Computed values

monoclinic WTaGe2Si2 (Cm) was studied in WC (remark: doubtful: it includes the strain energy of another functional's geometry), where its enthalpy of formation equals -0.26 eV per atom.
Experimentally, Ag3PS4 (Pmn21) has a = 7.638, b = 6.853, c = 6.498 Å (single crystal, 296 K, single-crystal XRD, on the paper's own axes). Ag3PS4 (Pmn21) (+1.5% biaxial strain in the (001) plane) was studied in DFT-HSE06, where its length of lattice vector a equals 7.868 Å, its b-axis lattice constant equals 6.985 Å, its c equals 6.510 Å, its density ρ equals 4.482 g/cm3, its average nearest-neighbor distance equals 2.246 Å and its shortest P–neighbor distance in the first coordination shell equals 2.050 Å.
trigonal ZrHfNbN3 (P3m1) (-0.75% biaxial strain in the (0001) plane) was studied in rev-vdW-DF2, where its volume equals 11.4 Å3/atom.
Within PBEsol+SOC, Mg3Pt6Co2Ni (C2/m) is found to have a N(E) within ~0.4 eV of E_F of 0.919 states/eV per atom, a largest local magnetic moment (spin contribution) of 1.806 μB and a largest magnitude of the atomic orbital moment μ_L of 0.132 μB.
hexagonal Nb4MoC2N3 (P-6m2) was studied in DFT-HSE06, where its N(E) within ~0.2 eV of E_F equals 0.287 states/eV per atom.
Within HISS, rhombohedral V5Si (R-3m) (remark: doubtful: the cells may differ in a second way, such as a distortion that only some of them made, so their differences needn't come from the stated change) is found to have a N(E) within ~0.2 eV of E_F of 0.573 states/eV per atom.
Within HSE12s+SOC, Cs2Na2OAt2 (I4/mmm) is found to have a volume of 37.5 Å3/atom.
Within HSE06+D3, triclinic Hg3As2BrCl (P1) is found to have a density ρ of 6.776 g/cm3, an average nearest-neighbor distance of 2.478 Å, a length of lattice vector a of 4.453 Å, a b-axis lattice constant of 5.995 Å, a c of 8.468 Å and a mean nearest-neighbour (NN) separation for chlorine of 2.424 Å.
Within MS-B86bl, cubic HfAuCu4 (F-43m) (at 4 GPa) is found to have a N(E) within ~0.2 eV of E_F of 0.511 states/eV per atom.
InAl5N4As2 (R3) was studied in DFT-r2SCAN, where its lowest ω_opt(Γ) (< 0 if imaginary) equals 103.2 cm^-1, its mean electronic dielectric constant ε_∞ equals 6.323 and its polarization-averaged long-wavelength refractive index equals 2.514.
Within DFT-r2SCAN, tetragonal InGaAl2N4 (P-42m) (+0.8% biaxial strain in the (110) plane) (remark: without LO-TO splitting) is found to have a highest-frequency Γ mode without LO–TO splitting of 683 cm^-1.
Within DFT-r2SCAN, Ba2SrWO6 (Fm-3m) is found to have a lowest ω_opt(Γ) (< 0 if imaginary) of -137.1 cm^-1, a mean electronic dielectric constant ε_∞ of 4.095, a polarization-averaged long-wavelength refractive index of 2.023 and a birefringence Δn (n_e − n_o) of 0.000.
Within PET-MAD-S 1.6 (machine-learned potential), rhombohedral Ta2AlC (R-3m) is found to have an enthalpy of formation of -0.57 eV per atom.
trigonal TiN2O6F2 (P-3) was studied in DFT (LDA), where its calculated energy gap equals 2.65 eV.
Within DFT-r2SCAN, antiperovskite Sr3SnO is found to have an enthalpy of formation of -1.70 eV per atom.
In experiments on FeN (F-43m), the volume is 9.99 Å³/atom (diffraction). tetragonal iron mononitride (FeN) (I4/mmm) was studied in DFT-HSE06, where its volume equals 9.5 Å3/atom.
Within PET-OMat-S (machine-learned potential), cubic TiIr7 (Fm-3m) (+2% biaxial strain in the (001) plane, other dimensions held) is found to have a lowest ω_opt(Γ) (< 0 if imaginary) of 84.68 cm^-1.
tetragonal FrNa2AsS4 (I-42m) (+1.5% biaxial strain in the (100) plane) was studied in DFT-r2SCAN, where its volume equals 29.7 Å3/atom.
Within DFT-PBEsol, TiTaCu2 (Pmmm) is found to have a polycrystalline shear wave velocity of 2.304 km s⁻¹ and a Debye temperature from elastic wave velocities of 319.1 K.
trigonal Eu3Mg2Cu2P4 (P-3m1) was studied in HSE12s, where its lowest ω_opt(Γ) (< 0 if imaginary) equals 54.67 cm^-1.
Within DFT-r2SCAN, orthorhombic TcPd2PtO6 (Cmmm) is found to have an enthalpy of formation of -0.68 eV per atom.
Within PBEsol+DMFT, Cr2AlB (P63/mmc) is found to have a maximum PM-phase persistent d-shell moment of 0.321 μB, a largest instantaneous d-shell magnetic moment of 1.926 μB and a quasiparticle mass renormalization of 1.333.
cubic Mn3Ru (Pm-3m) was studied in PET-OMat-S (machine-learned potential) (remark: without LO-TO splitting), where its highest-frequency Γ mode without LO–TO splitting equals 243 cm^-1.
trigonal Hf2SnSe6 (P-3m1) was studied in HSE06+D3(BJ), where its enthalpy of formation equals -1.17 eV per atom.